Simulation summary

Q: What does PET-OMAD-S (machine-learned potential) give for ScRhCuSi2 (I-4m2)?
A: The E_f is -0.79 eV/atom.

Task: estimate the PET-MAD-S 1.6 (machine-learned potential) result for Ga3PAsSb (Cm).
Answer: E_f -0.34 eV/atom

Task: estimate the MS-B86bl result for SrCuGa2Al (I-4m2) (remark: doubtful: it includes the strain energy of another functional's geometry).
Answer: E_f -0.35 eV/atom

Q: What does r2SCAN+rVV10 give for Nb2SnO6 (C2/m) (remark: doubtful: it includes the strain energy of another functional's geometry)?
A: The E_f is -2.44 eV/atom.

Task: estimate the HSE06 result for Hf4Zr3Ti (Pmn21) (remark: doubtful: it includes the strain energy of another functional's geometry).
Answer: E_f 0.03 eV/atom

Task: estimate the r2SCAN result for LaMnFeSi2 (I-4m2).
Answer: E_f -0.52 eV/atom

Q: What does MACE-MPA-0 (machine-learned potential) give for La2Co3Ir (R-3m)?
A: The E_f is -0.24 eV/atom.

Q: What does LDA give for Sc4TiMnNi6 (P-3m1) (remark: doubtful: it includes the strain energy of another functional's geometry)?
A: The E_f is -0.44 eV/atom.

Q: What does r2SCAN+rVV10 give for CrRu2 (C2/m)?
A: The E_f is 0.14 eV/atom.

Q: What does PBEsol give for La3Al2Tl2Sn2 (Cm)?
A: The E_f is -0.52 eV/atom.

Q: What does PET-MAD-S 1.6 (machine-learned potential) give for SrMg2Rh2 (P4/mbm)?
A: The E_f is -0.29 eV/atom.

Task: estimate the rSCAN result for InGa3Se4 (Pm-3m) (remark: doubtful: it includes the strain energy of another functional's geometry).
Answer: E_f -0.43 eV/atom

Task: estimate the MACE-MPA-0 (machine-learned potential) result for Ca8Ga2Si (C2/m).
Answer: E_f -0.29 eV/atom

Q: What does HSE06 give for Ti4GeC2Bi (P-6m2) (remark: doubtful: it includes the strain energy of another functional's geometry)?
A: The E_f is -0.75 eV/atom.

Q: What does r2SCAN give for AlS (C2/m) (remark: doubtful: it includes the strain energy of another functional's geometry)?
A: The E_f is -1.00 eV/atom.

Task: estimate the HSE06 result for BaSrNi2O6 (P-6m2).
Answer: E_f -1.73 eV/atom

Q: What does HSE06 give for OsTlO3 (R-3) (remark: doubtful: it includes the strain energy of another functional's geometry)?
A: The E_f is -0.72 eV/atom.

Q: What does r2SCAN+rVV10 give for NbOBrI2 (C2)?
A: The E_f is -1.55 eV/atom.

Q: What does BEEF-vdW give for CuNbO3 (P-1) (remark: doubtful: it includes the strain energy of another functional's geometry)?
A: The E_f is -1.95 eV/atom.

Q: What does HSE06 give for RuIr3S8 (R-3) (remark: doubtful: it includes the strain energy of another functional's geometry)?
A: The E_f is -0.46 eV/atom.

Q: What does HSE06 give for KLa2MnO5 (Immm)?
A: The E_f is -2.70 eV/atom.

Q: What does r2SCAN give for Ti3MnPd4 (P4/mmm)?
A: The E_f is -0.51 eV/atom.

Q: What does LDA give for ZrFeNi2Pd2 (Imm2) (remark: doubtful: it includes the strain energy of another functional's geometry)?
A: The E_f is -0.19 eV/atom.

Task: estimate the HSE06 result for HfNb3Ag4Ge8 (I4mm) (remark: doubtful: it includes the strain energy of another functional's geometry).
Answer: E_f -0.21 eV/atom

Q: What does r2SCAN+SOC give for NbGa (I41/amd) (remark: doubtful: it includes the strain energy of another functional's geometry)?
A: The E_f is -0.40 eV/atom.

Q: What does optB88-vdW give for β-dibarium titanate (remark: doubtful: it includes the strain energy of another functional's geometry)?
A: The E_f is -3.36 eV/atom.
In experiments on it, the formation enthalpy is -2243 kJ/mol.

Task: estimate the PBEsol result for Au3Cu7 (C2/m).
Answer: E_f -0.04 eV/atom

Q: What does r2SCAN give for Ti4AlN3 (P63/mmc)?
A: The E_f is -1.65 eV/atom.

Q: What does r2SCAN+D3(BJ) give for a 2D sheet of Sc2Sb2Se3Te3 (Cm) (1-layer slab)?
A: The E_f is -0.80 eV/atom.

Task: estimate the PBEsol result for BaIrPtGa2 (P4/nmm).
Answer: E_f -0.64 eV/atom

Q: What does PET-MAD-S 1.6 (machine-learned potential) give for Ba3SrTa4Ir4 (I4mm)?
A: The E_f is -0.42 eV/atom.

Q: What does r2SCAN give for La2AgSi (P21/m)?
A: The E_f is -0.50 eV/atom.